First-principles data

crystal  space group  system  method  remark  calculated band gap Eg [eV]  experimental value
ordered Hf0.6Zr0.4N  #71  -  PBEsol  -  0.0  -
alpha-potassium bifluoride  #140  +1.5% uniaxial deformation along [100], cell otherwise fixed  PBE  -  6.9  -
ordered HfVS1.5Se2.5  -  2D slab  PBEsol  -  0.0  -
ordered Ga0.8Al0.2As  #8  uniaxial strain ε = +1% along [010]  PW91  -  0.4  Ga0.8Al0.2As (alloy, F-43m): band gap 1.7 eV (film, host layers of quantum well solar cell)
Zr5Al2C3  #166  under biaxial strain of +1% in the (0001) plane, other dimensions fixed  r²SCAN  -  0.0  -
Ta7WCN5  #38  -  PBE  -  0.0  -
rubidium silver bismuth chloride  #225  -  TPSS  -  1.9  -
ordered CsPbCl1.5Br1.5  #115  -  HSE06  -  2.7  CsPbCl1.5Br1.5 (alloy, Pnma): band gap 2.6 eV (diffuse reflectance)
ordered Ga0.6Al0.4As  #160  -  PBE+rVV10L  -  0.6  Ga0.6Al0.4As (alloy, F-43m): band gap 1.92 eV (film, 296 K, band-edge photoluminescence peak energy, composition by AES)
ordered Al0.75Ga0.25Sb0.5As0.5  #35  (001) plane strained biaxially by +2.4%  PBE  -  0.4  -
Ba2SbVO6  #38  -  AM05  -  2.8  -
CoCl2  -  sheet  HSE06  -  4.1  -
GeHf3C3Sn  #156  under 6 GPa pressure  PBEsol  -  0.0  -
beta-lithium phosphate  -  -  HSE06@PBE  -  7.7  Li3PO4 (Pnma): optical gap 8.37 eV (single crystal, 78 K, optical absorption edge at K = 100 cm-1)
PbAl2HfO6  #121  under 10 GPa pressure  LDA  -  2.2  -
β-zinc pyrovanadate  #12  -  WC  -  2.2  -
MgSnO2  P4mm  -  GW (G0W0 from PBE)  -  2.7  -
PdNiGeSi  #6  under 9 GPa pressure  r²SCAN  -  0.0  -
Ag3AuI4  #156  under biaxial strain of -1.5% in the (0001) plane, other dimensions fixed  r²SCAN+rVV10  -  1.2  -
Ca3SnS  #221  -  WC  doubtful: the gap is so narrow that the bands may be crossed or inverted  0.0  -
Ni2GaAs  #26  under biaxial strain of +2% in the (001) plane, other dimensions fixed  PBEsol  -  0.0  -
TiSiP2I2  Pm  -  r²SCAN  -  0.0  -
Cs6OBr4  #167  (10-10) plane strained biaxially by -2.25%  PBEsol  -  2.0  -
MgTe  Fm-3m  +1% uniaxial strain along [111]  PBE+D3(BJ)  -  0.4  unstrained MgTe (F-43m): band gap 3.6 eV
Mg3H4Se5  #164  under 4 GPa pressure  HSE06  -  3.2  -
MoSSe  #187  (0001) plane strained biaxially by -0.75%  B3LYP  -  1.7  MoSSe (P3m1): band gap 1.96 eV (film, 1 layer, 13 K, scanning tunnelling spectroscopy)
Cu2CoSe3  #187  -  AM05  -  0.0  -
Si3GeSn2  #44  uniaxial strain ε = -1.5% along [010]  r²SCAN+rVV10  -  0.0  -
Rb2BrI  P4/mmm  on the lattice of Cs2BrI  HSE06@PBE  -  3.9  -
GeSiO4  F-43m  -  RPBE  -  3.7  -
InGa3Al2N6  P3m1  -2.25% biaxial strain in the (0001) plane, other dimensions held  HSE06@PBE  -  2.2  -
ordered ZnS0.5Se0.25Te0.25  #156  -  HSE06  -  1.3  -